DFT results

Sc4GeO8 (C2/m), fixed Ga4GeO8 cell by HSE06 => theoretical band gap 5.40 eV
NbOTe (Cmmm) by PBEsol => theoretical band gap 0.00 eV
scandium aluminum nitride (ScAlN2) (P4/mmm) by GW (G₀W₀@PBE) => theoretical band gap 1.83 eV
SnSiO4 (Cmmm), ε_[100] = -0.8%, uniaxial by PBE0@PBE => theoretical band gap 4.84 eV
actinium hydride (AcH2) (Fm-3m), ε_[111] = -0.75%, uniaxial by WC => theoretical band gap 0.00 eV
LiBO2 (P21/c) by HSE06@PBE => theoretical band gap 7.56 eV [measured: optical gap = 7.56 eV (vacuum-UV transmission cutoff)]
GeSi6C7 (R3m), ε_[11-20] = +0.5%, uniaxial by PBE => theoretical band gap 1.66 eV
CuNi intermetallic (P4/mmm) by PBE => theoretical band gap 0.00 eV